Simulation summary

1. fluorite-type SnO2: MACE-MPA-0 (machine-learned potential) cell volume per atom 11.0 Å³/atom; vs expt.: SnO2 (P42/mnm): volume 11.91 Å³/atom (diffraction)
2. tetragonal GaAl2As3 (#119): PBE cell volume per atom 23.7 Å³/atom
3. monoclinic Ni4ZnO5 (#12): PBE+U cell volume per atom 9.5 Å³/atom
4. monoclinic ScAlO3 (#8), uniaxial [001] strain of -2.4%: PBEsol cell volume per atom 11.0 Å³/atom; vs expt.: unstrained ScAlO3 (Pnma): volume 9.30 Å³/atom (diffraction)